First-principles data

monoclinic ZrSn2S4Se2 in #12, +3% biaxial strain in the (001) plane, other dimensions held
functional: HSE06+D3
mean NN distance: 2.617 Å
minimum first-shell coordination distance d_min of S: 2.585 Å
distance from S to its farthest first-shell neighbor: 2.623 Å

tetragonal KGaSiS4 in #82, I-4 order with 33% unlike pairs
functional: HSE12s
remark: doubtful: it includes the strain energy of another functional's geometry
E_rel (reference: I-4 ordering, 100% unlike pairs): 61.86 meV per atom

CrPt4Ni3 in I4/mmm, -1.2% uniaxial strain along [001]
functional: r²SCAN
magnetization M: 0.8 Bohr magnetons per atom

rhombohedral Pt5Au3 in #166, on the lattice of Pt5Pd3
functional: GGA-PBEsol
remark: doubtful
DOS near EF (about ±0.2 eV): 0.762 states/eV per atom

trigonal InB7P6As2 in #156, +0.8% biaxial strain in the (0001) plane
functional: r2SCAN+D3(BJ)
DOS near EF (about ±0.4 eV): 0.106 states/eV per atom
E_strain: 1.933 meV per atom
⟨σ∥⟩ (tension positive): 3.006 GPa

tetragonal BaTa7O9 in #123
functional: MACE-MPA-0 (machine-learned potential)
enthalpy of formation: -2.3 eV per atom

zircon ScVO4
functional: r²SCAN
volume per atom: 12 Å³ per atom
experimental value: volume = 11.72 Å³/atom (diffraction)

rhombohedral Ta3WB3 in #160, +2.25% uniaxial strain along [0001], other dimensions held
functional: r²SCAN
mean NN distance: 2.246 Å
minimum first-shell coordination distance d_min of Ta: 2.243 Å
distance from Ta to its farthest first-shell neighbor: 2.306 Å

rhombohedral Cs3K2AuSb2 in #166
functional: r²SCAN
reciprocal of the direction-averaged inverse hole effective mass: 0.972 m_e

monoclinic WSeTe in #12, C2/m order with 55% unlike pairs
functional: rev-vdW-DF2
E_rel (reference: C2/m ordering, 65% unlike pairs): -1.106 meV per atom

Fe7Ni in Pmmm
functional: EAM (force field)
remark: without LO-TO splitting
maximum zone-center phonon frequency (no LO-TO splitting): 373 1/cm

Ga2Se3 in Pnma, on the lattice of Sb2Se3
functional: PBE0-1/3
remark: doubtful
index of refraction n for 193 nm light: 2.686
extinction coefficient at 193 nm: 1.503
experimental value: unstrained Ga2Se3 (F-43m): refractive index = 2.7 (Wemple-DiDomenico fit to the index from reflectance below the gap)